the study of adsorption in BEEF-vdW (on RPBE's structures) gives the (110) Al4Co5Fe surface (P4/mmm) a spread of the adsorption energy of H over BEEF-vdW's ensemble of 0.09 eV, a spread of the adsorption energy of CH3 over BEEF-vdW's ensemble of 0.15 eV and a spread of the adsorption energy of H less that of CH3 over BEEF-vdW's ensemble of 0.08 eV.
r2SCAN+rVV10 predicts that Ba15P48W (P1) has a magnetic moment of 0.00 μB per atom.
rev-vdW-DF2 predicts that TlBiO3 (R3c) has a magnetic moment of 0.00 μB per atom.
r2SCAN+rVV10 gives BiIn3Te4 (I4/mmm) a formation energy of -0.32 eV per atom.
HSE06 hybrid DFT gives CdIn4As4Se (R3m) a magnetic moment of 0.00 μB per atom.
HSE06 hybrid DFT predicts that MgTa2O6 (P42/mnm) has a calculated least direct gap of 4.50 eV, a calculated band gap with spin-orbit coupling of 4.46 eV, a density of 7.82 g/cm³ and an energy above competing phases of -37 meV/atom. When it is measured, the optical gap is 4.28 eV (at an unstated temperature, from the absorption edge in transmission, on a single crystal).
r2SCAN meta-GGA predicts that BiF3 (Pnma) has a density of 7.94 g/cm³, an energy above competing phases of -314 meV/atom and a cohesive energy of 3.84 eV/atom. In the lab, BiF3 (cubic, Fm-3m) shows a density of 8.3 g/cm³ (298 K). In the lab, BiF3 (phase not stated) shows a cohesive energy of 3.47 eV per atom (heats of formation).
r2SCAN meta-GGA gives the (101) beta1-NiZn surface (P4/mmm) an adsorption energy of whole H2S in r2SCAN of -0.39 eV.
r2SCAN meta-GGA predicts that Mn3O6W (R3) has a volume of 11.3 Å³ per atom. Measurements on Mn3O6W (R-3) find a volume of 11.96 Å³/atom (diffraction).
r2SCAN+rVV10 predicts that the (40-3) Nb4PdRu2Te12 surface (C2/m) has a surface energy of 0.30 J/m².
r2SCAN+U gives ilmenite-type MnO3Sn a formation energy of -1.98 eV per atom.
r2SCAN+rVV10 predicts that BeZnGe2As4 (I-4) has a calculated least direct gap of 1.21 eV.
r2SCAN meta-GGA gives In5Pd2Sr (Immm) a density of 7.69 g/cm³, an energy above competing phases of 23 meV/atom, a cohesive energy of 3.31 eV/atom and a states at Fermi level of 0.28 per eV per atom.
r2SCAN meta-GGA predicts that the (110) MoSi24Ta11 surface (C2) has a surface energy of 2.14 J/m².
r2SCAN meta-GGA predicts that GdNi7O12 (Im-3) has a density of 6.87 g/cm³, a cohesive energy of 4.92 eV/atom and a states at Fermi level of 0.15 per eV per atom.
r2SCAN meta-GGA gives Ni2Sc (Fd-3m) a calculated band gap of 0.00 eV.
r2SCAN meta-GGA predicts that bilayer ruthenate Ca3O7Ru2 has an elongation of the equilibrium shape of 1.01, a flatness of the equilibrium shape of 1.311, a share of the equilibrium shape on its main form of face of 40 %, a mean surface energy of the equilibrium shape of 1.16 J/m², a formation energy of a 5 nm particle of -2.140 eV per atom and a sphericity of the equilibrium shape of 0.88.
r2SCAN+rVV10 predicts that Hg2S3Zn (Cc) has a volume of 23.2 Å³ per atom.
r2SCAN meta-GGA gives LaMg4Cu (P-62m) a shear modulus of 19 GPa and a Young's modulus of 51 GPa.
r2SCAN meta-GGA predicts that NbSiW (Pnma) has a bulk modulus of 238 GPa.
r2SCAN meta-GGA predicts that GeSiO4 (P3121) has a hole self-trapping energy of 0.797 eV and a depth of the self-trapped hole's level of 2.13 eV.
r2SCAN meta-GGA predicts that a neutral v_N center in BaLiN (Pnma) (N-rich) has a formation energy of 2.38 eV.
r2SCAN meta-GGA predicts that Rh2SrZn9 (I4_1/amd) has a formation energy of -0.34 eV per atom.
r2SCAN meta-GGA gives a neutral v_Ga center in Ca2Ga9Rh3 (C2/c) a change of the net moment by a vacancy of 0.00 μB.
r2SCAN+rVV10 predicts that Bi2Ca2Se5 (Pnma) has a volume of 27.3 Å³ per atom.
r2SCAN meta-GGA predicts that a H_i center in Ni10Sb6Sr (Pnma) has a binding energy of one added H atom of -0.17 eV, a volume that one added H atom takes up of 3.9 Å³ and a change of the cell's net moment with one H atom added of 0.00 μB.
r2SCAN meta-GGA gives Ca2AuSi3 (Fmmm) a formation energy of -0.69 eV per atom.
r2SCAN meta-GGA predicts that AuGePr (P6_3mc) has a bulk modulus of 91 GPa.
r2SCAN meta-GGA predicts that Ba2CoF6 (Cmce) has a bulk modulus of 70 GPa.
r2SCAN+U fit to orders, Monte Carlo predicts that F6MnNi (R-3) (transition: Curie) has a Curie temperature by the fit to orders of 45 K. In experiments on it, the Curie temperature is 39 K (ordered VF3 type).
r2SCAN meta-GGA predicts that the (001) F9Nb3Rb2 surface (C2/m) has an ionization energy of 3.90 eV.
r2SCAN+D4 predicts that AsB15Se16 (Cm) has a volume of 16.9 Å³ per atom.